DFT results

Crystal & Space group & System & Functional & Remark & Result & experiment \\
\hline
CaGd4ON4 & I4/m & - & DFT (r2SCAN) & without scattering by spins & lattice thermal conductivity κ$_{a}$ at 300 K from r2SCAN BTE calculations 7.59 W/m·K; lattice thermal conductivity along the b axis at 300 K (BTE, r2SCAN) 7.59 W/m·K; lattice thermal conductivity κ$_{L}$ in the c direction at 300 K from the phonon BTE with the r2SCAN functional 8.56 W/m·K; lattice contribution to the thermal conductivity at 300 K (directional average, single isotope per element, r2SCAN + BTE) 7.98 W/m·K; κ$_{L}$ along the highest-κ direction at 300 K (r2SCAN, BTE) 8.56 W/m·K & - \\
Li$_{2}$BeGeSe$_{4}$ & I$\bar{4}$, no. 82 & - & DFT (r2SCAN) & - & density ρ 3.95 g cm⁻³; E$_{compound}$ − E$_{competing}$ phases -14 meV atom⁻¹; cohesive energy 3.55 eV/atom & - \\
MgV$_{4}$Os$_{5}$ & P4/mmm, no. 123 & - & DFT (r2SCAN) & - & signed spin polarisation of the current (majority +, minority −) 6 %; ω$_{p}$,min over all directions 0.77 eV; largest principal plasma frequency 4.62 eV; resistivity–mean free path product 13.5 10⁻¹⁶ Ω m²; best-axis ρλ product 9.2 10⁻¹⁶ Ω m²; (ρλ)_max (worst axis) 225.6 10⁻¹⁶ Ω m² & - \\
Fe$_{5}$SiO$_{8}$ & P2$_{1}$/c, no. 14 & - & r2SCAN+U & - & bulk elastic modulus 176 GPa & - \\
Lu$_{3}$Te$_{4}$ & Cmmm, no. 65 & - & DFT (r2SCAN) & - & atomic volume 31.0 Å3/atom & - \\
BiRhSe & P2$_{1}$3, no. 198 & - & hybrid DFT (HSE06) & - & computed energy band gap 0.71 eV & - \\
In$_{2}$Te$_{2}$S & R3m, no. 160 & temperature: 600, bands: hse06, carriers: holes, doping: 19 & perturbation theory (r2SCAN) & - & high-frequency dielectric constant used as input to AMSET 8.9 & - \\
alpha-SnWO$_{4}$ & - & - & r2SCAN+rVV10 & - & bulk elastic modulus 89 GPa & bulk modulus = 73.6 GPa (synchrotron powder XRD in a diamond-anvil cell) \\
Zn$_{3}$(PO$_{4}$)$_{2}$ & C2/c, no. 15 & - & hybrid DFT (HSE06) & - & computed energy band gap 5.63 eV & - \\
RuP$_{4}$ & P2$_{1}$/c, no. 14 & - & Boltzmann equation in r2SCAN & - & κ$_{L}$ anisotropy (max/min) at 300 K from the r²SCAN phonon BTE 1.35; minimum principal component of κ$_{ph}$(300 K) from the BTE at the r²SCAN level 21.52 W/m·K; r2SCAN average phonon linewidth-to-frequency ratio at 300 K 0.3 %; r2SCAN BTE lattice thermal conductivity at 300 K, averaged over x, y and z 25.92 W/m·K & - \\
TaSiAs & P4/nmm & - & DFT (PBEsol) & - & bulk elastic modulus 174 GPa & - \\
Ta$_{4}$Nb$_{4}$Ru & I4/mmm, no. 139 & - & r2SCAN+rVV10 & - & bulk elastic modulus 209 GPa & - \\
BaMo$_{2}$O$_{4}$(PO$_{4}$)$_{2}$ & P2$_{1}$/c, no. 14 & - & r2SCAN with the gap of HSE06, with independent particles & - & thin-film extinction coefficient (k) at λ = 633 nm 0.00; thin-film refractive index (n) at λ = 633 nm 1.95 & - \\
Sc$_{6}$IrO$_{12}$ & R$\bar{3}$, no. 148 & - & Boltzmann equation in r2SCAN & without scattering by spins & κ$_{L}$ anisotropy (max/min) at 300 K from the r²SCAN phonon BTE 1.30; minimum principal component of κ$_{ph}$(300 K) from the BTE at the r²SCAN level 5.92 W/m·K; r2SCAN direction-averaged lattice thermal conductivity κ$_{L}$ at 300 K 6.52 W/m·K & - \\
BaCu$_{6}$P$_{2}$ & P4/mmm, no. 123 & start: r²SCAN & G0W0@r2SCAN & - & τ$_{e}$ at 2 eV (G₀W₀) 8.3 fs; mean free path for inelastic scattering of 2 eV electrons at the G0W0 level 4.6 nm; G0W0 quasiparticle lifetime of holes 2 eV below the Fermi level 12.7 fs; G0W0 hole inelastic mean free path at 2 eV 1.3 nm; mean free path for inelastic scattering of 5 eV electrons at the G0W0 level 1.6 nm & - \\
MgPd$_{6}$Cu$_{2}$ & P4$_{2}$/mnm, no. 136 & - & DFT (r2SCAN) & - & electron-phonon resistivity at 300 K 9.1 μΩ-cm & - \\
B4 MgO & - & - & hybrid DFT (HSE06) & - & computed energy band gap 5.15 eV & MgO (rock salt, Fm-3m): band gap = 7.7 eV \\
AgZn$_{2}$InS$_{4}$ & I$\bar{4}$, no. 82 & - & DFT (r2SCAN) & - & atomic volume 21.9 Å3/atom & - \\
Mg$_{2}$TeSe & R3m, no. 160 & - & r2SCAN+rVV10 & - & density ρ 3.58 g cm⁻³; E$_{compound}$ − E$_{competing}$ phases 38 meV atom⁻¹; cohesive energy 3.42 eV/atom & - \\
Ca$_{2}$Sn$_{3}$O$_{8}$ & C2/m, no. 12 & - & an independent-particle absorption spectrum (r2SCAN, shifted to HSE06's gap) & - & computed absorption onset relative to the band gap 0.39 eV; Δn at 589 nm 0.045; refractive index at 589 nm 1.84 & - \\
TiW$_{3}$P$_{4}$ & P$\bar{6}$m2, no. 187 & (30$\bar{3}$1)-oriented surface & DFT (r2SCAN) & - & surface energy σ 2.26 J/m^2 & - \\
ScHf$_{2}$C$_{3}$ & P$\bar{3}$m1, no. 164 & (10$\bar{1}$3)-oriented surface & DFT (r2SCAN) & - & vacuum work function 3.78 eV & - \\
Ho$_{3}$SiS$_{2}$ & Immm, no. 71 & - & DFT (r2SCAN) & - & formation energy from the elements -1.88 eV/atom & - \\
V3Si2O8 & Cmce & - & r2SCAN+U+rVV10 & - & highest magnetic moment on any atom 1.93 μB; μ$_{0M}$ 0.00 T; ferromagnetic stabilization energy relative to the lowest competing magnetic order -97 meV per magnetic atom & - \\